Within PET-OMat-S (machine-learned potential), Ag2NiCuAl6 (Amm2) (remark: without LO-TO splitting) is found to have a highest optical phonon frequency at Γ of 361 cm-1.
Within BEEF-vdW, GaNi2Y (P6_3/mmc) ((0001) in-plane biaxial strain of -3%) is found to have a DOS near E_F (about ±0.2 eV) of 0.606 states/eV per atom, a strain energy E_s of 22.94 meV per atom and a mean biaxial stress (tension positive) of -7.216 GPa.
AgAl2Cu2Rh3 (Pmmm) was studied in HSE06, where its B_0 equals 178 GPa.
Within N12-SX, Cd3Hg2Se5 (Imm2) is found to have a calculated minimum vertical band gap of 0.742 eV.
ZrTa2VS8 (P2/m) was studied in r2SCAN+D3(BJ), where its avg. NN distance at the Zr site (6 neighbors) equals 2.537 Å.
Within r²SCAN, Co2Fe13 (C2/m) is found to have a cell parameter a of 12.09 Å, a length of lattice vector b of 4.036 Å, a cell length c of 7.404 Å, a density ρ of 8.068 g/cm³, a mean nearest-neighbour (NN) spacing of 2.452 Å and a β angle of the conventional unit cell of 105.9 °.
FeSn4 (P4/mcc) was studied in GGA-PBEsol, where its cell parameter a equals 6.113 Å, its cell length c equals 5.882 Å, its density ρ equals 8.019 g/cm³, its mean nearest-neighbour (NN) spacing equals 2.669 Å, its smallest first-neighbour distance of tin equals 2.669 Å and its maximum first-shell bond length around tin equals 2.669 Å.
Within LDA, AlAsIn3N3 (Pm) ((100) in-plane biaxial strain of +1.2%) is found to have a strain energy E_s of 3.396 meV per atom and a mean biaxial stress (tension positive) of 2.686 GPa.
Within GGA-PBEsol, NbO10Ta3 (Cm) ((001) in-plane biaxial strain of -1.6%) is found to have an electron effective mass m* of 0.73 m₀.
Cu2ZnCdGa2S6 (P1) (-1.2% biaxial strain in the (001) plane) was studied in HSE06, where its electron effective mass m* equals 0.19 m₀.
Co2PdSe4 (P-1) (P-1 order) was studied in r²SCAN, where its ΔH_f equals -0.3 eV per atom.
Within r²SCAN, CoPt6Cu5 (Immm) is found to have a ΔH_f of -0.2 eV per atom.
La2O6PbSr (R-3) (cell parameters taken from CaLa2PbO6) was studied in HSE06, where its calculated band-gap energy equals 4.5 eV.
C4H5N3O5 (P-1) (at 3 GPa) was studied in r2SCAN+D3(BJ), where its cell parameter a equals 6.076 Å, its length of lattice vector b equals 6.641 Å, its cell length c equals 7.547 Å, its density ρ equals 2.060 g/cm³, its mean nearest-neighbour (NN) spacing equals 1.138 Å and its smallest first-neighbour distance of hydrogen equals 0.973 Å. As measured, C4H5N3O5 (P-1) has a = 6.302, b = 6.923, c = 8.233 Å (single crystal, 170 K, single-crystal X-ray diffraction, on the paper's own axes).
Within HSE06, Pb3CdBi (P21/m) is found to have an atomic volume of 30 Å^3/atom.
Within rVV10, NbS4Ta (P-3m1) ((0001) in-plane biaxial strain of -2%) is found to have a calculated band-gap energy of 0.0 eV.